formula, space group, theory, mean atomic volume [A^3/atom], measured
Mg39PbO40, No. 2, r2SCAN, 9, -
BeMg15O16, No. 216, r2SCAN0, 9, -
Tl2Ir3Sc4, No. 139, r2SCAN, 19, -
V2MnSe3, No. 194, r2SCAN, 19, -
elemental rhodium (Rh), No. 12, r2SCAN, 14, Rh (Fm-3m): volume = 13.75 Å³/atom (diffraction)
orthorhombic lithium selenoindate, -, r2SCAN+rVV10, 26, -
Ti2NbCl3, C2/m, r2SCAN+D4, 20, -
V4RbO10, No. 2, PBE0, 14, -
gallium mononitride (GaN), -, r2SCAN, 11, volume = 11.52 Å³/atom (diffraction)
MoSr3O6, No. 148, r2SCAN+U, 16, -
HfTe4, No. 125, r2SCAN+rVV10, 31, -
ZnCd8Ag15Ge7BSe32, No. 1, HSEsol, 25, -
RbKHfO4, No. 29, r2SCAN, 17, -
Au15Pd2Sr2, No. 166, r2SCAN, 20, -
ReCa9O9, No. 129, r2SCAN, 14, -
Ag3Po2, No. 11, r2SCAN, 27, -